ZrNi₂Si₂ in I4/mmm, -0.75% isotropic strain within the (110) plane; HSE06; cell volume per atom: 13.4 Å³/atom; vs measured: unstrained ZrNi2Si2 (I4/mmm): volume 13.61 Å³/atom (diffraction)
Zn₄HgTe₅ in R3m; BEEF-vdW; cell volume per atom: 31.7 Å³/atom
InAl₆P₇ in Imm2; r2SCAN; direction-averaged hole mass m_h (harmonic mean): 0.454 m₀
LaMgAuAg in R3m; r2SCAN; cell volume per atom: 23.7 Å³/atom
HgZnSSe in R3m; Stillinger-Weber (force field); G_Hill: 25.72 GPa; VRH-averaged elastic modulus E: 68.50 GPa; C11: 105.8 GPa; C12: 51.71 GPa; C13: 46.84 GPa; C33: 108.7 GPa
YAl₂Ge₂ in P-3m1; r2SCAN; length of lattice vector a: 4.239 Å; length of lattice vector c: 6.649 Å; density ρ: 4.624 g/cc; mean distance to the closest neighbouring atom: 2.623 Å; vs measured: a = 4.205, c = 6.699 Å (diffraction)
TaHfW₃ in I4mm; SevenNet-l3i5 (machine-learned potential); C44: 64.87 GPa; isotropic Poisson ratio (VRH): 0.392; isotropic aggregate V_P: 4.118 km/s; isotropic aggregate V_S: 1.736 km/s; elastic Debye temperature θ_D: 224.7 K
LaYTl2Te3S in Pm; WC; theoretical minimum direct energy gap: 1.048 eV
Au₃Ag₂ in Immm; r2SCAN; cell volume per atom: 17.4 Å³/atom
NaCa₂SbO in P4/mmm; LDA; B_0: 63 GPa
NiAs-type palladium monotelluride, under uniaxial strain of -1.2% in the [1-100] direction; HSE06; cell volume per atom: 21.3 Å³/atom; vs measured: unstrained PdTe (P63/mmc): volume 21.17 Å³/atom (diffraction)
TeO3 in R-3c, +3% uniaxial strain along [0001], other dimensions held; r2SCAN (remark: without LO-TO splitting); highest Γ-point phonon frequency: 816 cm-1
Hf₆W₃PdAu₂ in Cmmm; r2SCAN; density ρ: 15.80 g/cc; mean distance to the closest neighbouring atom: 2.860 Å; length of lattice vector a: 4.737 Å; cell parameter along the b axis: 14.23 Å; length of lattice vector c: 6.623 Å; average bond length from Pd to its 8 closest atoms: 2.929 Å
MnSiO₃ (manganese metasilicate) in R-3, +1.6% isotropic strain within the (0001) plane; MACE-MPA-0 (machine-learned potential); lowest q = 0 optical phonon frequency ν_opt (minus sign if imaginary): 164.0 cm-1
BiSc₂AlN₄ in Pmmm; r2SCAN (remark: without LO-TO splitting); highest Γ-point phonon frequency: 615 cm-1
WMoNi2 in Pm; rSCAN; electronic DOS in a window of about ±0.2 eV centered on the Fermi energy: 0.856 states/eV per atom